{"compound": "Mg2 Tl1 Y3", "space_group": "P-3m1", "method": "DFT-PBEsol", "calculated VBM–CBM gap [eV]": 0.00}
{"compound": "AlSb", "space_group": "F-43m", "method": "HSE06@PBE", "calculated VBM–CBM gap [eV]": 1.73, "measured": "band gap = 1.6 eV"}
{"compound": "C2 N1 Ru1 Ti2", "space_group": "P-3m1", "system": "using the HfTi2C2N cell parameters", "method": "DFT-PBEsol", "calculated VBM–CBM gap [eV]": 0.00}
{"compound": "α-quartz SiO2", "space_group": "P3121", "system": "-2.4% biaxial strain in the (0001) plane", "method": "DFT-PBEsol", "calculated VBM–CBM gap [eV]": 5.81, "measured": "unstrained SiO2 (α-quartz, P3121): band gap = 8.9 eV"}
{"compound": "CaC2-I", "space_group": "I4/mmm", "method": "WC", "calculated VBM–CBM gap [eV]": 1.26}
{"compound": "Ru1 Se2", "space_group": "Pa-3", "method": "hybrid DFT (HSE06)", "calculated VBM–CBM gap [eV]": 1.06, "measured": "optical gap = 1.0 eV (298 K)"}
{"compound": "vacancy-ordered double perovskite Rb2SnCl6", "system": "at 0.5 GPa", "method": "HSE06@PBE", "calculated VBM–CBM gap [eV]": 3.82, "measured": "Rb2SnCl6 (Fm-3m) at ambient pressure: optical gap = 4.42 eV (powder, diffuse reflectance)"}
{"compound": "CsAu2", "space_group": "P6/mmm", "method": "RPBE", "calculated VBM–CBM gap [eV]": 0.00}
{"compound": "antifluorite Li2Se", "system": "at 6 GPa", "method": "PW91", "calculated VBM–CBM gap [eV]": 2.86}
{"compound": "ordered Sn0.25Si0.75", "space_group": "P3m1", "system": "-1% isotropic strain within the (0001) plane", "method": "hybrid DFT (HSE06)", "calculated VBM–CBM gap [eV]": 0.59}
{"compound": "PtAl4", "space_group": "I4/mmm", "method": "DFT-PBEsol", "calculated VBM–CBM gap [eV]": 0.00}
{"compound": "rock salt CaSe", "system": "uniaxial strain ε = +2.25% along [001]", "method": "GW (G0W0@PBE)", "calculated VBM–CBM gap [eV]": 3.63, "measured": "unstrained CaSe (NaCl type, Fm-3m): band gap = 3.85 eV (single crystal, 2 K, indirect, X conduction band to Gamma valence band)"}
{"compound": "rock salt ScN", "space_group": "Fm-3m", "system": "uniaxial strain ε = +0.8% along [110]", "method": "WC", "calculated VBM–CBM gap [eV]": 0.00, "measured": "unstrained ScN (Fm-3m): band gap = 0.9 eV"}
{"compound": "cubic CsCdCl3", "system": "at 1.5 GPa", "method": "DFT-PBEsol", "calculated VBM–CBM gap [eV]": 1.69, "measured": "CsCdCl3 (P63/mmc) at ambient pressure: optical gap = 4.75 eV (optical absorption)"}
{"compound": "CuAu-ordered In0.5Ga0.5P", "system": "-2% isotropic strain within the (001) plane", "method": "HSE06@PBE", "calculated VBM–CBM gap [eV]": 1.83, "measured": "unstrained In0.5Ga0.5P (phase not stated): band gap = 1.8 eV"}
{"compound": "Zn2SSe", "space_group": "P3m1", "system": "-1.5% biaxial strain in the (0001) plane", "method": "rSCAN", "calculated VBM–CBM gap [eV]": 2.13}
{"compound": "antiperovskite Ca3NSb", "system": "(111) plane strained biaxially by -3%, remaining dimensions unchanged", "method": "PBE+D4", "calculated VBM–CBM gap [eV]": 0.18}
{"compound": "NaTaN2", "space_group": "R-3m", "method": "hybrid DFT (HSE06)", "calculated VBM–CBM gap [eV]": 2.20}
{"compound": "lonsdaleite Ge", "system": "at 6 GPa", "method": "hybrid DFT (HSE06)", "calculated VBM–CBM gap [eV]": 0.52}
{"compound": "C2 V1 Zr1", "space_group": "P-6m2", "system": "using the VTaC2 cell parameters", "method": "AM05", "calculated VBM–CBM gap [eV]": 0.00}
{"compound": "InScN2", "space_group": "P-4m2", "method": "GW (G0W0@PBE)", "calculated VBM–CBM gap [eV]": 2.09}
{"compound": "ilmenite-type MgSnO3", "method": "HSEsol", "calculated VBM–CBM gap [eV]": 4.33, "measured": "MgSnO3 (phase not stated): optical gap = 3.38 eV (film, direct allowed, spray-deposited from 1:1 Mg:Sn solution, annealed at 500 C, Tauc plot)"}
{"compound": "Mo1 Ta1 W1", "space_group": "I4mm", "method": "DFT (r2SCAN)", "calculated VBM–CBM gap [eV]": 0.00}
{"compound": "rutile RuO2", "system": "uniaxial strain ε = +1% along [001]", "method": "DFT-PBEsol", "calculated VBM–CBM gap [eV]": 0.00, "measured": "unstrained RuO2 (rutile, P42/mnm): band gap = 0 eV (metallic, no gap)"}
{"compound": "wurtzite ZnS", "space_group": "P63mc", "system": "-2% biaxial strain in the (0001) plane", "method": "HSE06@PBE", "calculated VBM–CBM gap [eV]": 3.48, "measured": "unstrained ZnS (2H, P63mc): band gap = 3.91 eV (2 K, gap at Gamma)"}
{"compound": "O1 Se1 Sr2", "space_group": "P4/mmm", "method": "HSE06@PBE", "calculated VBM–CBM gap [eV]": 3.42}
{"compound": "hexagonal VB2", "system": "+6.75% shear, axes [0001] and [11-20]", "method": "DFT-PBE", "calculated VBM–CBM gap [eV]": 0.00, "measured": "unstrained VB2 (P6/mmm): band gap = 0 eV (a metal, no gap)"}
{"compound": "C2 Hf2 N1 Ta1", "space_group": "P-3m1", "method": "DFT-PBE", "calculated VBM–CBM gap [eV]": 0.00}
{"compound": "Au1 In1 Pd2", "space_group": "P-3m1", "system": "using the AuAg2In cell parameters", "method": "DFT-PBEsol", "calculated VBM–CBM gap [eV]": 0.00}
{"compound": "B2 P1 Sb1", "space_group": "P-4m2", "system": "at 8 GPa", "method": "rSCAN", "calculated VBM–CBM gap [eV]": 0.66}
{"compound": "zinc blende BeS", "space_group": "F-43m", "method": "GW (G0W0@PBE)", "calculated VBM–CBM gap [eV]": 4.44, "measured": "band gap = 5.5 eV"}
{"compound": "ordered Sn0.5Ge0.25Si0.25", "space_group": "P-4m2", "system": "+3% [001] uniaxial strain, lateral dimensions fixed", "method": "DFT (LDA)", "calculated VBM–CBM gap [eV]": 0.00}